Simulation summary

Crystal, Space group, System, Method, Remark, Result, measured
Ga2AlAs3, Imm2, -0.8% uniaxial strain along [010], DFT (PBE), -, lattice constant a 4.067 angstrom; lattice constant b 12.09 angstrom; unit-cell parameter c 5.756 angstrom; volumetric mass density 4.592 g/cc; mean nearest-neighbour distance 2.478 angstrom; shortest Ga–neighbor distance in the first coordination shell 2.481 angstrom, -
MnFeAlSb, P21, -, SevenNet-0 (machine-learned potential), -, volume per atom 14.7 Å3/atom, -
Zn2As2O7, "C2/m, No. 12", under biaxial strain of -2% in the (010) plane, DFT (PBEsol), -, me* 0.28 m_e, -
Cu4BiAs3S4, "Pm, No. 6", under biaxial strain of -0.8% in the (001) plane, DFT (PBEsol), -, volume per atom 19.8 Å3/atom, -
rock-salt AlN, -, -, HSE06 hybrid DFT, -, calculated VBM–CBM gap 6.24 eV, "AlN (2H, P63mc): band gap = 6.2 eV (300 K)"
Ni2PAs, C2/m, at 6 GPa, DFT (PBE), -, DOS at EF 0.421 states/eV per atom, -
W2MoReS8, "P3m1, No. 156", under biaxial strain of -2.4% in the (0001) plane, GFN1-xTB (tight binding), doubtful: it relaxed to a cell whose proportions differ from the given one's by over 8%, volume per atom 16.6 Å3/atom, -
CaCu5-type LaCo5, P6/mmm, +2% biaxial strain in the (0001) plane, CHGNet 0.3.0 (machine-learned potential), -, volume per atom 14.8 Å3/atom, unstrained LaCo5 (P6/mmm): volume = 14.96 Å³/atom (diffraction)